First-principles data

1. VRuO₄ in #14, biaxially strained by -2% in the (001) plane: PET-OMAD-S (machine-learned potential) cell volume per atom 8.9 Å³ per atom
2. PbK₂Br₆ in #128: PBE+D3(BJ) calculated bandgap energy 0.77 eV
3. WTaS3Se in P3m1: DFT (LDA) mean density of states in a window of roughly ±0.2 eV centred on EF 0.401 states/eV per atom
4. Ni₄GeSn in #187, 2.5 GPa: r2SCAN+rVV10 mean density of states in a window of roughly ±0.2 eV centred on EF 0.583 states/eV per atom
5. α-quartz SiO2 in P3221: vdW-DF cell volume per atom 12.6 Å³ per atom [expt.: volume = 12.58 Å³/atom (298 K, diffraction)]
6. GaInCu₂Se₄ in #82, uniaxial strain ε = +4.5% along [001]: DFT-PBEsol total energy per atom referenced to zero strain 6.426 meV/atom, uniaxial normal stress (compression negative) 2.153 GPa
7. Mg₂Pt in #225: DFT-PBE C44 23.01 GPa, Poisson's ratio (Hill) 0.336, isotropic aggregate VP 3.990 km/s, transverse wave speed cT in a polycrystalline solid 1.984 km/s, Debye temperature from elastic constants 241.7 K
8. Pt2Si in P63/mmc: LAK cell volume per atom 15.5 Å³ per atom [expt.: Pt2Si (I4/mmm): volume = 15.49 Å³/atom (diffraction)]
9. fluorite-type NiSi₂, uniaxial strain ε = +1.2% along [001]: DFT-r2SCAN mean density of states in a window of roughly ±0.2 eV centred on EF 0.273 states/eV per atom, ⟨vF⟩ 7.208 10⁵ m/s
10. AlGa₇N₂Sb₆ in #160: DFT-r2SCAN ΔHf 0.03 eV/atom
11. HCdOF in #186: DFT (LDA) (remark: doubtful: it relaxed to a cell whose proportions differ from the given one's by over 8%) cell volume per atom 11.1 Å³ per atom
12. cubic perovskite BaRuO3 in Pm-3m, at 4 GPa: DFT-r2SCAN (remark: doubtful) isotropic aggregate VP 6.717 km/s, transverse wave speed cT in a polycrystalline solid 3.823 km/s, Debye temperature from elastic constants 542.1 K
13. AlGaO₃ in #8, biaxially strained by +1.6% in the (001) plane: DFT-PBE cell parameter a 12.38 Å, b lattice parameter 3.059 Å, c 5.751 Å, mass density 4.549 g/cm3, average nearest-neighbor distance ⟨dNN⟩ 1.851 Å, minimum first-shell coordination distance d_min of Ga 1.842 Å
14. CdAlGaTe4 in I-4: DFT-PBE mh* (harmonic average over directions) 0.312 m_e
15. Ti₂SSe₃, isolated sheet, uniaxial strain of -1.5% in the sheet plane, transverse to the shortest primitive vector: DFT (LDA) cell parameter a 3.402 Å, b lattice parameter 5.812 Å, average nearest-neighbor distance ⟨dNN⟩ 2.435 Å, geometric thickness (center to center of the outermost atoms) 3.152 Å, minimum first-shell coordination distance d_min of Se 2.496 Å, largest Se–ligand distance in the first coordination shell 2.535 Å
16. SnFe₄Ge₇ in #38, biaxially strained by +1% in the (100) plane: DFT-PBEsol cell parameter a 4.906 Å, b lattice parameter 8.482 Å, c 8.401 Å, mass density 8.081 g/cm3, average nearest-neighbor distance ⟨dNN⟩ 2.509 Å, minimum first-shell coordination distance d_min of Sn 2.633 Å
17. FeNiPBr, isolated sheet, uniaxial strain of +1.6% in the sheet plane, transverse to the shortest primitive vector: PET-OMat-S (machine-learned potential) softest optical mode frequency at q = 0 (negative if unstable) 92.54 cm^-1
18. layered TiLiO₂ in #166: DFT-PBEsol cell volume per atom 8.8 Å³ per atom
19. BaGeO₂S in #123: PBE+D3 ΔHf -1.46 eV/atom
20. Fe₂Mn in #164, biaxially strained by -4.5% in the (0001) plane, cell otherwise fixed: DFT (LDA) (remark: without LO-TO splitting) highest Γ-point phonon frequency 336 cm^-1
21. AlGaSb₂ in #115: DFT-r2SCAN calculated bandgap energy 0.77 eV
22. cubic BaCl2 in Fm-3m: TPSS Poisson's ratio (Hill) 0.315, isotropic aggregate VP 3.639 km/s, transverse wave speed cT in a polycrystalline solid 1.890 km/s, Debye temperature from elastic constants 196.1 K
23. CdKSb in #129, uniaxial strain ε = +0.75% along [110]: DFT-r2SCAN (remark: doubtful) softest optical mode frequency at q = 0 (negative if unstable) 25.18 cm^-1
24. CdBr₂, isolated sheet, with the lattice vectors of HgBr₂: PBE+D3(BJ) (remark: doubtful) mh* (harmonic average over directions) 1.718 m_e
25. Zn₄Mn₃Fe in #123, biaxially strained by +2% in the (001) plane: DFT-PBEsol cell parameter a 5.386 Å, c 3.495 Å, mass density 7.900 g/cm3, average nearest-neighbor distance ⟨dNN⟩ 2.580 Å, minimum first-shell coordination distance d_min of Mn 2.584 Å, largest Mn–ligand distance in the first coordination shell 2.693 Å
26. ReO₃ in #182, biaxially strained by -1.5% in the (0001) plane: RPBE mean density of states in a window of roughly ±0.2 eV centred on EF 0.238 states/eV per atom, total energy per atom referenced to zero strain 5.348 meV/atom, average in-plane stress (tensile positive) -4.374 GPa
27. HgCoF5 in P21/c: PBE+U total magnetic moment per atom 0.00 μB per atom
28. Li2AgSb in Cmcm, +1.6% biaxial strain in the (001) plane: DFT (LDA) softest optical mode frequency at q = 0 (negative if unstable) 22.09 cm^-1
29. NiCoGeSi in #4, biaxially strained by -1% in the (001) plane: DFT-PBEsol cell parameter a 4.460 Å, b lattice parameter 4.480 Å, c 4.570 Å, mass density 7.942 g/cm3, average nearest-neighbor distance ⟨dNN⟩ 2.324 Å, minimum first-shell coordination distance d_min of Co 2.291 Å
30. NbTaLi₂O₆ in #146, biaxially strained by +0.8% in the (0001) plane: DFT-PBEsol mh* (harmonic average over directions) 2.150 m_e, total energy per atom referenced to zero strain 0.808 meV/atom, average in-plane stress (tensile positive) 1.773 GPa
31. Cd2ZnSeTe2 in P3m1, +1.5% biaxial strain in the (0001) plane: PET-OMAD-S (machine-learned potential) (remark: without LO-TO splitting) highest Γ-point phonon frequency 186 cm^-1
32. Ni₃Co₄Mo in #115: MACE-MPA-0 (machine-learned potential) ΔHf 0.02 eV/atom